DFT results

- MgAu2Al (space group P63/mmc), (10-10) surface, 7.6 Å film: r²SCAN+D3(BJ)-ATM (remark: doubtful: it includes the strain energy of another functional's geometry) surface energy γ 1.59 J/m2
- AlAs: PBE+D3 V/N 23.5 A^3/atom; vs experiment: volume 22.67 Å³/atom (diffraction)
- TiSi (space group No. 65), (100)-oriented surface, 7.2 Å thick film: DFT (PBEsol) average DOS within approximately ±0.2 eV of the Fermi level 0.705 states/eV per atom
- Sr2MnSnO6 (space group No. 164): r2SCAN meta-GGA highest spin moment of any atom 2.879 μB
- zinc-blende Si0.5Ge0.5, (110)-oriented surface, 15.9 Å thick hydrogen-passivated film: HSE06@PBE computed bandgap 1.53 eV; vs experiment: Si0.5Ge0.5 (alloy, amorphous): optical gap 1.43 eV (film, hydrogenated a-Si,Ge:H, about 50 at.% Ge, magnetron sputtered, Tauc plot)
- Cs4Cd3PbBr12 (space group No. 229): r2SCAN meta-GGA orientationally averaged effective hole mass (harmonic average) 0.554 m0, energy relative to the composition-weighted average of CsPbBr3 and CsCdBr3 in their Pm-3m forms -2.945 meV atom⁻¹
- Co2B (space group I4/mcm): DFT (PBEsol) ΔEf -0.30 eV per atom
- Cu3Au-type Pt3Mn, (111)-oriented surface, 11.3 Å thick film: RPBE average DOS within approximately ±0.2 eV of the Fermi level 0.893 states/eV per atom, spin polarisation in the vicinity of the Fermi level 6.88 %, highest spin moment of any atom 4.013 μB
- wurtzite InSb, (11-20)-oriented surface, 9.1 Å thick film: DFT-LDA surface energy γ 0.46 J/m2
- monoclinic As2Se3, 2D sheet, 2L: PBE+D3(BJ) cleavage energy 0.46 J/m2
- HfVO4 (space group No. 65), (010)-oriented surface, 6.6 Å thick film: DFT (PBEsol) work function 5.03 eV
- Zr2CN (space group No. 166): r²SCAN+rVV10 average DOS within approximately ±0.4 eV of the Fermi level 0.237 states/eV per atom